Computed values

Q: What does DFT (r2SCAN) give for the (001) surface of Rb₂BeH₄ (space group Pnma)?
A: The ionization energy is 4.47 eV.

Q: What does DFT (r2SCAN) give for Ba5Nb3O13 (space group P-3)?
A: The net moment is 0.00 μB/atom.

Q: What does HSEsol give for PbIn₃₂Sn₈S₃₁ (space group R3)?
A: The calculated band gap is 1.47 eV.

Q: What does B3LYP give for Ni₂In₂O₇ (space group Fd-3m)?
A: The calculated band gap is 2.65 eV.

Q: What does DFT (r2SCAN) give for UPt6Sn (space group P4/mmm)?
A: The net moment is 0.24 μB/atom.

Task: estimate the DFT (r2SCAN) result for LiAc₂AgO₄ (space group P-1).
Answer: volume 15.5 Å³/atom

Task: estimate the DFT (r2SCAN) result for SmZr₂N₃ (space group C2/m).
Answer: energy of formation -1.87 eV/atom

Task: estimate the hybrid DFT (HSE06) result for K3Y2(AsO4)3 (space group Ia-3d).
Answer: net moment 0.00 μB/atom

Q: What does RPBE give for the (001) surface of ZrGeSb (space group P4/nmm)?
A: The adsorption energy of H by RPBE is 0.05 eV, the adsorption energy of CH3 by RPBE is 0.61 eV and the adsorption energy of H less that of CH3 by RPBE is -0.56 eV.

Q: What does DFT (r2SCAN) give for La₂RuOs₃ (space group R-3m)?
A: The volume is 19.2 Å³/atom.

Task: estimate the DFT (r2SCAN) result for BaAcS2 (space group R-3m).
Answer: energy of formation -2.37 eV/atom

Q: What does DFT (r2SCAN) give for the (10-10) surface of Ca₅V₄O₁₅ (space group P321) (remark: perhaps lowered by a distortion)?
A: The surface energy is 0.54 J/m2.

Q: What does hybrid DFT (HSE06) give for CsGaS₂-mC64 (space group C2/c)?
A: The calculated least direct gap is 3.76 eV and the calculated band gap with spin-orbit coupling is 3.75 eV.

Task: estimate the r²SCAN+rVV10 result for MgScInS₄ (space group Imma).
Answer: volume 21.9 Å³/atom

Q: What does hybrid DFT (HSE06) give for Li₇NbO₆ (space group R3)?
A: The calculated least direct gap is 5.61 eV.

In the lab, NaAlSe2 (C2/c) shows a volume of 24.88 Å³/atom (diffraction).
Q: What does DFT (r2SCAN) give for NaAlSe2 (space group I4/mcm)?
A: The volume is 23.1 Å³/atom.